DFT results

MgCd3Zn2Se6 in #8, (001) in-plane biaxial strain of -1.5% by DFT-PBEsol → calculated electronic band gap 0.87 eV
Rb2KAg3Sb2 in #166, (10-10) in-plane biaxial strain of -2% by DFT-HSE06 → calculated electronic band gap 1.75 eV
In5BAs6 in #6, (001) in-plane biaxial strain of +1% by DFT-r2SCAN → total energy per atom referenced to zero strain 1.912 meV per atom, average in-plane stress (σ_xx + σ_yy)/2 (tensile > 0) 1.226 GPa
L10 CoPt in #123, sheared by +2.25% between the [100] and [001] axes by r²SCAN+SOC → average DOS within approximately ±0.2 eV of the Fermi level 0.786 states/eV per atom, max. atomic spin moment m_s 2.143 Bohr magnetons, maximum magnitude of the site-projected orbital moment 0.073 Bohr magnetons [experiment: CoPt (P4/mmm): ordered moment 1.7 μB (for Co, on a powder)]
Sr2Ag2PSb in #187, (10-10) in-plane biaxial strain of +4.5% by DFT-PBEsol → average DOS within approximately ±0.2 eV of the Fermi level 0.067 states/eV per atom, total energy per atom referenced to zero strain 26.99 meV per atom, average in-plane stress (σ_xx + σ_yy)/2 (tensile > 0) 3.574 GPa
Sc2V3Fe in #194, in the Sc2Mn3Fe lattice by DFT-PBEsol → average DOS within approximately ±0.4 eV of the Fermi level 1.385 states/eV per atom
AuPb in #194, in the AuSn lattice by DFT-r2SCAN → average DOS within approximately ±0.2 eV of the Fermi level 0.288 states/eV per atom, mean magnitude of the group velocity on the Fermi surface 13.33 10⁵ m/s, G_VRH 19.18 GPa, VRH-averaged elastic modulus E 54.54 GPa, c11 128.5 GPa, c12 115.3 GPa
Ga3PAs2 in #119 by DFT-PBEsol → elastic-constant Debye temperature T_D 361.6 K
Ca3MgS4 in #65 by GW (G0W0 from r²SCAN) → optical absorption threshold at 10 per micron 5.540 eV, optical reflectivity at a wavelength of 589 nm 12.80 %, real refractive index (589 nm) 2.114, extinction coefficient k at 589 nm 0.000, real refractive index (193 nm) 3.077, extinction coefficient k at 193 nm 0.871
KLaSn2O6 in #123, [100] axis strained uniaxially by +1.2% by vdW-DF-cx (remark: doubtful) → orientationally averaged effective hole mass (harmonic average) 1.984 mₑ
Hf3TaSn2 in #164 by revTPSS → average DOS within approximately ±0.2 eV of the Fermi level 0.514 states/eV per atom
Ba3As2S8 in #164 by DFT-r2SCAN → optical absorption threshold at 10 per micron 3.392 eV, optical reflectivity at a wavelength of 589 nm 19.13 %, real refractive index (589 nm) 2.554, extinction coefficient k at 589 nm 0.049, real refractive index (193 nm) 2.364, extinction coefficient k at 193 nm 1.725
Mg2Mn2S3Se in #8 by SevenNet-0+D3(BJ) (machine-learned potential) → atomic volume 22.5 Å³ per atom
Pb2SnSiP4 in #82 by DFT-r2SCAN → atomic volume 25.0 Å³ per atom
RbCrSe2O8 in #147 by DFT-PBEsol (remark: doubtful) → m_e* 2.81 mₑ
B5AlN4As2 in R3 by DFT (LDA) → calculated electronic band gap 1.68 eV
CoCu in #221 by MEAM (force field) → atomic volume 11.7 Å³ per atom
DyRuNi in Imma, -1.2% biaxial strain in the (100) plane by DFT-PBEsol → atomic volume 15.6 Å³ per atom
MgZn2Hg2Te5 in #8 by DFT-r2SCAN → D_calc 6.159 g/cm^3, average nearest-neighbor distance 2.701 angstrom, a 14.91 angstrom, b 4.494 angstrom, unit-cell parameter c 11.03 angstrom, conventional unit cell angle β 119.4 °
rock-salt mercury(II) selenide in #225, I4/mmm before relaxation by DFT-PBEsol → enthalpy of formation -0.12 eV per atom [experiment: HgSe (F-43m): formation enthalpy -46 kJ/mol (298 K, thermochemical tables)]
In4Al3As4P3 in #160, P = 6 GPa by DFT-r2SCAN → a 4.020 angstrom, unit-cell parameter c 69.30 angstrom, D_calc 4.790 g/cm^3, average nearest-neighbor distance 2.439 angstrom, minimum first-shell coordination distance d_min of P 2.307 angstrom, longest P–neighbour distance in the first coordination sphere 2.510 angstrom
Ir3Si in #140 by DFT-r2SCAN → atomic volume 13.8 Å³ per atom
VAu5Ag2 in #139 by PET-OMat-S (machine-learned potential) → atomic volume 17.5 Å³ per atom
MnMo3Ga4 in #123 by DFT-PBEsol (remark: not the ground state) → lowest zone-center optical phonon frequency (negative if imaginary) 77.69 cm⁻¹
Al5BNP3As2 in #6, (100) in-plane biaxial strain of -1% by DFT-HSE06 → a 6.482 angstrom, b 3.626 angstrom, unit-cell parameter c 8.863 angstrom, D_calc 3.209 g/cm^3, average nearest-neighbor distance 2.111 angstrom, minimum first-shell coordination distance d_min of N 1.556 angstrom
Sn4AtI7 in Cm by r²SCAN+rVV10 → atomic volume 41.0 Å³ per atom
PbTa7O9 in #123 by HSEsol → c33 416.2 GPa, c44 92.92 GPa, Poisson's ratio from the Hill-averaged bulk and shear moduli 0.270, longitudinal sound velocity v_l (polycrystalline) 5.862 km/s, polycrystalline shear wave velocity 3.292 km/s, elastic-constant Debye temperature T_D 471.4 K
NbWS5 in #11 by r²SCAN+rVV10 → average DOS within approximately ±0.4 eV of the Fermi level 0.142 states/eV per atom
Sc4ZrAg in #123 by DFT-PBEsol → atomic volume 22.0 Å³ per atom
KTlO in C2/m by DD-PBE0 → calculated min. direct gap 2.944 eV
IrCu4Ag in #156, +3% [11-20] uniaxial strain, lateral dimensions fixed by DFT-HSE06 → total energy per atom referenced to zero strain 8.884 meV per atom, uniaxial stress σ (positive in tension) 6.884 GPa
SrCF in C2/m by PET-MAD-S 1.6 (machine-learned potential) → bulk modulus 58 GPa